Calculated properties

Cu₃Ge (P-6m2); GGA-PBEsol; cell length a 2.687 Å; cell length c 8.166 Å; ρ_calc 8.560 g/cc; average nearest-neighbor distance 2.540 Å
La₂IrIn₈ (P4/mmm), +1.2% biaxial strain parallel to (001); r²SCAN; cell length a 4.789 Å; cell length c 12.32 Å; ρ_calc 8.159 g/cc; average nearest-neighbor distance 3.097 Å; smallest first-neighbour distance of lanthanum 3.316 Å; longest La bond length in the first coordination shell 3.749 Å [experimental value: La2IrIn8 (P4/mmm): a = 4.703, c = 12.36 Å (powder X-ray diffraction of In-flux-grown crystals)]
SnGeO2S2 (Cmmm), at 16 GPa; GGA-PBE; cell length a 6.353 Å; lattice parameter b 7.987 Å; cell length c 3.344 Å; ρ_calc 5.626 g/cc; average nearest-neighbor distance 2.066 Å; smallest first-neighbour distance of germanium 1.919 Å
BaY2MnO5 (Immm), +1.6% uniaxial strain along [100]; GGA-PBEsol; cell length a 3.817 Å; lattice parameter b 5.732 Å; cell length c 11.35 Å; ρ_calc 6.019 g/cc; average nearest-neighbor distance 2.206 Å; smallest first-neighbour distance of yttrium 2.211 Å
Li₄CaB₂O₆ (Pnnm); GGA-PBE; cell length a 8.130 Å; lattice parameter b 9.318 Å; cell length c 3.505 Å; ρ_calc 2.319 g/cc; average nearest-neighbor distance 1.643 Å; smallest first-neighbour distance of calcium 2.342 Å [experimental value: a = 8.095 Å (powder, diffraction, on the paper's own axes)]
ordered InP₀.₅Sb₀.₅ (P4/mmm); GGA-PBEsol; cell length a 4.095 Å; cell length c 5.763 Å; ρ_calc 6.570 g/cc; average nearest-neighbor distance 2.881 Å
GeAs₂S₂Te₂ (R3m); rev-vdW-DF2; cell length a 3.885 Å; cell length c 38.18 Å; ρ_calc 5.409 g/cc; average nearest-neighbor distance 2.698 Å
Y6ScInN8 (C2/m); r²SCAN; cell length a 22.24 Å; lattice parameter b 3.416 Å; cell length c 5.927 Å; ρ_calc 5.965 g/cc; average nearest-neighbor distance 2.387 Å; interaxial angle β in the conventional cell 95.35 °
Sn₄Ge₄Se₇Te (Pm), ε_[100] = +1%, uniaxial; rVV10; cell length a 9.117 Å; lattice parameter b 4.135 Å; cell length c 11.79 Å; ρ_calc 5.405 g/cc; average nearest-neighbor distance 2.716 Å; smallest first-neighbour distance of tellurium 2.822 Å
Cu4C2N3F3 (P-62m); PBE+D3(BJ); cell length a 4.697 Å; ρ_calc 4.014 g/cc; average nearest-neighbor distance 1.576 Å
Ta₂Si₃C₅ (P3m1), ε_[0001] = -0.75%, uniaxial; GGA-PBE; cell length a 3.204 Å; cell length c 13.46 Å; ρ_calc 7.025 g/cc; average nearest-neighbor distance 1.953 Å; smallest first-neighbour distance of tantalum 2.033 Å; longest Ta bond length in the first coordination shell 2.159 Å
Sr₂FeB₂O₆ (P2₁/c); PBE+U; cell length a 5.930 Å; lattice parameter b 8.910 Å; cell length c 6.191 Å; interaxial angle β in the conventional cell 117.3 °
Fe (I4/mmm); GGA-PBE; cell length a 2.417 Å; cell length c 3.684 Å; ρ_calc 8.615 g/cc; average nearest-neighbor distance 2.417 Å; smallest first-neighbour distance of iron 2.417 Å; longest Fe bond length in the first coordination shell 2.513 Å [experimental value: Fe (bcc, Im-3m): density 7.874 g/cm³ (293 K)]
KLaRu₂O₆ (I-42m), +0.75% biaxial strain parallel to (001); r²SCAN; cell length a 5.556 Å; cell length c 7.937 Å; ρ_calc 6.453 g/cc; average nearest-neighbor distance 2.105 Å; smallest first-neighbour distance of ruthenium 1.984 Å; longest Ru bond length in the first coordination shell 1.998 Å
B2 CoGa (Pm-3m); GGA-PBE; cell length a 2.881 Å; ρ_calc 8.931 g/cc; average nearest-neighbor distance 2.495 Å; smallest first-neighbour distance of gallium 2.495 Å; longest Ga bond length in the first coordination shell 2.495 Å [experimental value: a = 2.882 Å (CsCl type)]
ferroelectric LiTaO₃; GGA-PBE; cell length a 5.193 Å; cell length c 13.93 Å; ρ_calc 7.226 g/cc; average nearest-neighbor distance 1.956 Å; smallest first-neighbour distance of lithium 2.063 Å; longest Li bond length in the first coordination shell 2.314 Å [experimental value: a = 5.152, c = 13.777 Å (ferroelectric R3c, 300 K, hexagonal setting, powder XRD), density 7.4564 g/cm³ (single crystal)]